DFT results

compound & symmetry & case & functional & remark & result & experiment \\
\hline
Bi3Sb3Se2STe6 & - & two-dimensional crystal & TPSS & doubtful & ionisation energy 5.91 eV & - \\
trigonal In2GaN3 & #156 & - & MS2 & - & calculated band gap 0.00 eV & - \\
rhombohedral AuCu3O2 & #166 & - & PBE & - & calculated band gap 0.00 eV & - \\
tetragonal Ge3STe2 & #139 & - & LDA & - & volume per atom 23.3 Å3/atom & - \\
orthorhombic AlB3N4 & #44 & at 6 GPa & HSE06@PBE & - & calculated E_g (direct) 4.657 eV & - \\
orthorhombic Ti2YAl3O9 & #65 & - & PBE & - & ΔE_f -2.60 eV/atom & - \\
trigonal ordered Na0.75Li0.25S & #156 & -1% biaxial strain in the (0001) plane & LDA & - & strain energy per atom 1.389 meV per atom; mean in-plane stress (negative in compression) -0.949 GPa & - \\
rhombohedral ordered Cd3Sb1.5As0.5 & #166 & - & HSE03 & - & calculated band gap 0.00 eV & - \\
Li4Au2SnPb & R3m & - & PBEsol & - & DOS within ~0.2 eV of E_F 0.246 states/eV per atom & - \\
trigonal ordered In0.25Ga0.75As & #156 & - & r2SCAN & - & electron effective mass 0.04 m₀ & - \\
tetragonal AgGaSeTe & #99 & - & r2SCAN & - & Fermi-surface average of v_F 5.797 10⁵ m/s & - \\
orthorhombic Ba2BiNbO6 & #38 & - & RPBE & - & calculated band gap 0.67 eV & Ba2BiNbO6 (double perovskite, R-3): band gap = 2.8 eV (film, 300 K, UV-vis-NIR absorption) \\